Calculated properties

According to r²SCAN+U, LiMn$_2$OF$_3$ in I4mm has a volume per atom of 11.3 Å3/atom.
When WC (P-6m2) is measured, the volume is 10.38 Å³/atom (diffraction). At the r²SCAN level, WC in P6$_3$/mmc (spin-paired calculation) shows a volume per atom of 10.3 Å3/atom.
According to PBE, Sc$_3$TaCo$_4$ in Im$\bar{3}$m has a volume per atom of 15.0 Å3/atom.
When La2Rh5B4 (Fmmm) is measured, the volume is 14.17 Å³/atom (diffraction). According to PBE, La$_2$Rh$_5$B$_4$ in Fmmm has a volume per atom of 14.4 Å3/atom.
At the r²SCAN level, La3Cu2Br2 in P-3m1 shows a volume per atom of 27.1 Å3/atom.
At the r²SCAN level, KV(SO$_4$)$_2$ in R$\bar{3}$ shows a volume per atom of 13.2 Å3/atom.
According to r²SCAN+rVV10, BeGaAsTe in R3m has a volume per atom of 22.5 Å3/atom.
According to r²SCAN+D4, LiBiAc2I6 in Cm has a volume per atom of 41.0 Å3/atom.
According to r²SCAN+rVV10, SnGeF$_8$ in Cmmm has a volume per atom of 11.8 Å3/atom.
At the r²SCAN+U level, Na2NiAlO4 in C2/m shows a volume per atom of 9.6 Å3/atom.
In the lab, MnAsO4 (P21/c) shows a volume of 11.89 Å³/atom (293 K, diffraction). According to r²SCAN+U, MnAsO$_4$ in P$\bar{1}$ has a volume per atom of 12.7 Å3/atom.
According to r²SCAN, SrLaCuO$_4$ in I4mm (spin-paired calculation) has a volume per atom of 13.1 Å3/atom.
At the r²SCAN level, LiScSn in P6$_3$/mmc (spin-paired calculation) shows a volume per atom of 20.1 Å3/atom.
According to r²SCAN, Na4Ta5W4H12 in I4/mmm has a volume per atom of 11.0 Å3/atom.
At the r²SCAN+rVV10 level, Cs$_3$NiO$_4$ in I$\bar{4}$2m shows a volume per atom of 23.3 Å3/atom.
At the r²SCAN level, ScV$_6$Ge$_4$As$_2$ in P6/mmm shows a volume per atom of 14.9 Å3/atom.
At the r²SCAN level, SrCaAg in Cmcm shows a volume per atom of 35.8 Å3/atom.
At the PBE level, CoTi2O5 in Cmcm shows a volume per atom of 11.6 Å3/atom.
At the r²SCAN+rVV10 level, BaCr$_2$P$_2$ in I4/mmm shows a volume per atom of 20.2 Å3/atom.
At the r²SCAN+U level, CsPb$_2$FeO$_6$ in Pm shows a volume per atom of 19.9 Å3/atom.
According to HSE06+D3, Cu$_2$BeI$_4$ in I$\bar{4}$ has a volume per atom of 27.4 Å3/atom.
At the r²SCAN+U level, K$_2$NiMnCl$_6$ in P4/m shows a volume per atom of 23.6 Å3/atom.
Experimentally, Fe2TiSn (Fm-3m) has a volume of 14.01 Å³/atom (diffraction). According to PBE, Heusler Fe$_2$TiSn in Fm$\bar{3}$m has a volume per atom of 13.8 Å3/atom.
According to r²SCAN, BaMn$_2$As$_2$O in P4/mmm has a volume per atom of 19.0 Å3/atom.
Measurements on CuGaSe2 (I-42d) find a volume of 21.76 Å³/atom (293 K, diffraction). At the HSE06 level, CuGaSe$_2$ in Pmc2$_1$ shows a volume per atom of 22.2 Å3/atom.
At the r²SCAN level, Tl$_3$Mg$_2$F$_7$ in Cmmm shows a volume per atom of 15.4 Å3/atom.
At the r²SCAN level, MnN in F-43m shows a volume per atom of 11.0 Å3/atom.
According to r²SCAN, LiMn$_2$S$_4$ in Fd$\bar{3}$m has a volume per atom of 17.8 Å3/atom.
At the r²SCAN level, HfMoO4(TeO3) in P3m1 (no spin) shows a volume per atom of 14.8 Å3/atom.
As measured, GdMg3 (Fm-3m) has a volume of 24.41 Å³/atom (diffraction). At the r²SCAN level, GdMg$_3$ in Pm$\bar{3}$m shows a volume per atom of 25.8 Å3/atom.
At the r²SCAN level, MgNi$_{11}$ in C2/m shows a volume per atom of 10.9 Å3/atom.
As measured, Fe2V4O13 (P21/c) has a volume of 14.63 Å³/atom (153 K, diffraction). According to r²SCAN+U, Fe$_2$V$_4$O$_{13}$ in C2/m has a volume per atom of 12.1 Å3/atom.